compound; symmetry; case; experimental value; functional; remark; result
HfTiNi3CuGa2; P3m1; 2 + 2 superlattice; -; r2SCAN; -; "mass per unit volume 9.137 g/cm^3; average nearest-neighbor distance ⟨dNN⟩ 2.457 Å; unit-cell parameter a 4.040 Å; c 15.57 Å; Hf–neighbour distance averaged over the 14 closest atoms 2.857 Å; Ti–neighbour distance averaged over the 14 closest atoms 2.776 Å"
cadmium titanium carbide (CdTi₂C); R-3m, rhombohedral; -; -; WC; doubtful: it includes the strain energy of another functional's geometry; enthalpy of formation -0.62 eV per atom
intermetallic Rh₂PtTi₄; R-3m, rhombohedral; -; -; r2SCAN; -; "mass per unit volume 8.707 g/cm^3; average nearest-neighbor distance ⟨dNN⟩ 2.567 Å; unit-cell parameter a 4.364 Å; c 20.55 Å; Ti–neighbour distance averaged over the 11 closest atoms 2.827 Å"
intermetallic IrRh₂Al₃; P4/mmm, tetragonal; -; -; HSE06; -; theoretical energy band gap 0.00 eV
ordered Sr₀.₅Ca₀.₅MoO₄; P-1, triclinic; 2 + 2 superlattice; -; HSE06; -; theoretical energy band gap 5.04 eV
K₄ZnCdPbSn; Cm, monoclinic; -; -; optB88-vdW; doubtful: the gap is so narrow that the bands may be crossed or inverted; theoretical energy band gap 0.14 eV
intermetallic Zr₆CdIn; F4₁32, cubic; 2 + 2 superlattice; -; PET-OMAD-S (machine-learned potential); -; B0 97 GPa
Ga4TeSeS2; P3m1; 2 + 2 superlattice; -; rev-vdW-DF2; -; enthalpy of formation -0.54 eV per atom
intermetallic WPtRhCo; Pma2, orthorhombic; 2 + 2 superlattice; -; r2SCAN; -; "density of electronic states g(E) within roughly 0.4 eV on either side of the Fermi level 0.637 states/eV per atom; spin polarization near the Fermi level -1.60 %; maximum atom-resolved spin moment 1.544 μ_B"
tantalum titanium silicide (TaTiSi₂); P2₁/m, monoclinic; 4 + 4 superlattice; -; MACE-MPA-0 (machine-learned potential); -; enthalpy of formation -0.62 eV per atom
wolframite-type InVO4; P2/c; -; InVO4 (Cmcm): volume = 13.53 Å³/atom (diffraction); HSE06; -; mean atomic volume 10.9 A^3/atom
HfScGa4; Pmmm; 1 + 1 superlattice; -; r2SCAN; -; enthalpy of formation -0.50 eV per atom
SnGeS4; I-4; 1 + 1 superlattice; -; MACE-MPA-0 (machine-learned potential); -; enthalpy of formation -0.33 eV per atom
Nb2Ta2Co6AgIr; R3m; 1 + 1 superlattice; -; HSE06; -; enthalpy of formation 0.33 eV per atom
intermetallic MnFeCo₆Ga₄; Cmmm, orthorhombic; 1 + 1 superlattice; -; LDA (VWN); -; "density of electronic states g(E) within roughly 0.4 eV on either side of the Fermi level 0.690 states/eV per atom; spin polarization near the Fermi level 10.51 %; maximum atom-resolved spin moment 2.821 μ_B"
L12-ordered CoPt₃; -; -; ordered moment = 1.64 μB (L1_2 ordered, for Co, bulk, chemically ordered, polarized neutron scattering); HSE06; -; "density of electronic states g(E) within roughly 0.4 eV on either side of the Fermi level 0.517 states/eV per atom; spin polarization near the Fermi level 1.09 %; maximum atom-resolved spin moment 2.468 μ_B"
intermetallic TiAu₅; Cmmm, orthorhombic; -; -; PET-OMat-S (machine-learned potential); -; "GH 24.69 GPa; Hill-averaged Young's modulus 69.70 GPa; max. Γ phonon freq. (computed cell) 189.6 cm⁻¹; Hill-averaged Poisson ratio 0.411; speed of sound (longitudinal, polycrystalline) 3.184 km s⁻¹; transverse sound velocity vt of the polycrystalline aggregate 1.235 km s⁻¹"
ordered LaAuAl₀.₅In₀.₅Ga₂; Pmm2, orthorhombic; 1 + 1 superlattice; -; r2SCAN+SOC; -; theoretical energy band gap 0.00 eV
intermetallic V₆GaNi; Pm-3, cubic; 1 + 1 superlattice; -; PET-OMat-S (machine-learned potential); -; enthalpy of formation -0.17 eV per atom
intermetallic InSn; P4/mmm, tetragonal; 3 + 3 superlattice; -; r2SCAN-L; -; mean atomic volume 27.5 A^3/atom
PtMn4; I4/m; -; -; PBEsol; "not the ground state; doubtful"; "n(589 nm) 3.814; n(193 nm) 1.101"
ordered LiTa₀.₅Nb₀.₅O₂; P-3m1, trigonal; 2 + 2 superlattice; -; TASK; -; electron effective mass m* 2.00 m_0
intermetallic Ta₄VWMn₂; P4/mmm, tetragonal; 2 + 2 superlattice; -; SevenNet-0 (machine-learned potential); -; mean atomic volume 15.3 A^3/atom
manganese iron cobalt germanide (Mn₄FeCoGe₂); P-4m2, tetragonal; 1 + 1 superlattice; -; PBEsol; doubtful; "mass per unit volume 8.866 g/cm^3; average nearest-neighbor distance ⟨dNN⟩ 2.440 Å; unit-cell parameter a 3.987 Å; c 5.653 Å; Co–neighbour distance averaged over the 8 closest atoms 2.447 Å; Fe–neighbour distance averaged over the 8 closest atoms 2.440 Å"